Simulation summary

Crystal; Space group; System; Method; Volume [Å³/atom]; measured
Rb2SnO3; Cmcm; -; r2SCAN meta-GGA; 19; -
Cs3RbTlAl3S8; P-1; -; r2SCAN meta-GGA; 29; -
LiSrZnAlO4; I-4; -; r2SCAN meta-GGA; 12; -
CuScSi2O6; C2/c; -; HSE06 hybrid DFT; 11; -
SnTe; I4/m; -; r2SCANh; 36; SnTe (Fm-3m): volume 31.55 Å³/atom (diffraction)
LiY7Cu16O32; P2; -; HSE06 hybrid DFT; 11; -
Ti6Hg2PbC3; P63/mmc; -; r2SCAN meta-GGA; 15; -
HfCu; Cmcm; -; r2SCAN meta-GGA; 17; -
BeZrTe; Cmcm; -; r2SCAN+rVV10; 20; -
RbGa6Ge; R-3m; -; r2SCAN+rVV10; 23; -
Er2RhSi3; C2221; -; r2SCAN+rVV10; 19; Er2RhSi3 (P-62c): volume 18.24 Å³/atom (diffraction)
KZr2O2N; P-6m2; -; r2SCAN meta-GGA; 13; -
Sc6Hf15C19; P-3; -; r2SCAN meta-GGA; 13; -
Ca12HgPb3Sn4As6Se10; P-3m1; -; r2SCAN+rVV10; 27; -
BeGaSiN3; P2_1; -; HSE06 hybrid DFT; 9; -
Al2TaV3O13; C2/m; -; r2SCAN meta-GGA; 11; -
Li2Rh2Pt2GeSi; P-4m2; -; r2SCAN meta-GGA; 13; -
Sn2GeO6; Pbcn; -; r2SCAN+rVV10; 11; -
Ta4Ag; C2/m; -; r2SCAN meta-GGA; 18; -
InCl; F-43m; -; r2SCAN+rVV10; 43; InCl (P213): volume 29.56 Å³/atom (diffraction)
thoreaulite (SnTa2O6); -; -; HSE06 hybrid DFT; 13; SnTa2O6 (Cc): volume 12.85 Å³/atom (diffraction)
Cs7Mo3O13; P-1; -; r2SCAN+U; 24; -
Sr2Ca3As3; P63/mcm; -; r2SCAN+rVV10; 29; -
SiTe2; I-42d; ISPIN = 1; r2SCAN+rVV10; 33; -
Ca2HfZrO6; P2_1/c; -; r2SCAN meta-GGA; 13; -
hexagonal GeSb2Te4; -; -; r2SCAN+D4; 31; -
La3Ti4O12; Pmma; ISPIN = 1; r2SCAN meta-GGA; 12; -
CsK2In2AlSe6; I4cm; -; r2SCAN+rVV10; 29; -
As15Te2S16Br15; P1; -; HSE06+D3; 24; -
AgCuIn2Te2Se2; C2; -; r2SCAN+rVV10; 29; -
Ac3Si6N11; Pmmn; -; r2SCAN meta-GGA; 13; -
LiLu3Cu2S6; P31m; -; r2SCAN meta-GGA; 20; -